rVV10 predicts that In₃Se₄ (No. 166) (under 3 GPa) has an atomic volume of 24.9 Å³/atom. GGA-PBEsol predicts that AsPdS₄V₂ (No. 149) has an atomic volume of 15.8 Å³/atom. r²SCAN predicts that Na₆Sn₂Zn (No. 12) has an atomic volume of 27.8 Å³/atom. Measurements on Na6Sn2Zn (C2/m) find a volume of 28.26 Å³/atom (293 K, diffraction). PET-OMat-S (machine-learned potential) gives CrMn8 (I4/mmm) an atomic volume of 11.0 Å³/atom. rigid-ion Morse (force field) gives Ca₂O₄Ti (No. 91) (uniaxially strained by +0.5% along [001]) an atomic volume of 13.8 Å³/atom. r²SCAN predicts that PdTa₅ (No. 123) has an atomic volume of 17.6 Å³/atom. r²SCAN predicts that NiCu9 (Cm) (-2% uniaxial strain along [001]) has an atomic volume of 11.3 Å³/atom. PET-MAD-S 1.6 (machine-learned potential) predicts that CTaTi₂ (No. 194) (under 10 GPa) has an atomic volume of 13.5 Å³/atom. PET-MAD-S 1.6+D3(BJ) (machine-learned potential) predicts that CH₄ (No. 217) (under 1 GPa) has an atomic volume of 8.0 Å³/atom. r²SCAN predicts that NiAs-type TiTe (P63/mmc) (at 3 GPa) has an atomic volume of 20.7 Å³/atom. Experimentally, TiTe (P63/mmc) at ambient pressure has a volume of 20.34 Å³/atom (diffraction). PET-MAD-S 1.6 (machine-learned potential) predicts that GeNi₃SiTi (No. 187) (under 2 GPa) has an atomic volume of 12.3 Å³/atom. r²SCAN gives Mg₄Nb₂O₉ (No. 150) (ordered P321 structure with 8% unlike-atom pairs) an atomic volume of 10.8 Å³/atom. As measured, Mg4Nb2O9 (P-3c1) has a volume of 10.79 Å³/atom (diffraction). GGA-PBEsol gives Ag₅Pd (No. 65) an atomic volume of 16.2 Å³/atom. HSE predicts that Ba₃OS₂ (No. 164) (ordered P3̄m1 structure with 17% unlike-atom pairs) has an atomic volume of 28.5 Å³/atom. r²SCAN+D3(BJ) predicts that GeP (No. 164) (remark: doubtful: it relaxed to a cell whose proportions differ from the given one's by over 8%) has an atomic volume of 21.4 Å³/atom. As measured, GeP (C2/m) has a volume of 20.75 Å³/atom (90 K, diffraction). HSE gives CaTiN2 (I41/amd) an atomic volume of 11.6 Å³/atom. In the lab, CaTiN2 (Pmmn) shows a volume of 13.41 Å³/atom (293 K, diffraction).